With HSE06 hybrid DFT, we obtain for NaAgGa2Te4 (space group I-4) (-2.25% biaxial strain in the (001) plane) an a-axis lattice constant of 6.508 Å, a lattice parameter c of 12.16 Å, a density ρ of 5.033 g/cc, an avg. NN distance r_NN of 2.696 Å, a min. Te–1NN distance of 2.627 Å and a longest Te–neighbour distance in the first coordination sphere of 2.963 Å.
With HSE06+D3, we obtain for orthorhombic CSe (space group Pnma, no. 62) (remark: doubtful: two programs disagree under rVV10) an a-axis lattice constant of 8.447 Å and a lattice parameter c of 4.449 Å.
Calculations on MoPt2 (space group Immm) with r2SCAN meta-GGA yield an a-axis lattice constant of 2.760 Å, a b-axis length of 3.955 Å, a lattice parameter c of 8.305 Å, a density ρ of 17.81 g/cc, an avg. NN distance r_NN of 2.729 Å and a min. Mo–1NN distance of 2.760 Å. When it is measured, a = 2.748, b = 3.915, c = 8.238 Å (diffraction, on the paper's own axes).
Calculations on Ag2ZnTiTe4 (space group I-4) with r2SCAN meta-GGA yield an a-axis lattice constant of 6.344 Å, a lattice parameter c of 12.25 Å, a density ρ of 5.655 g/cc and an avg. NN distance r_NN of 2.673 Å.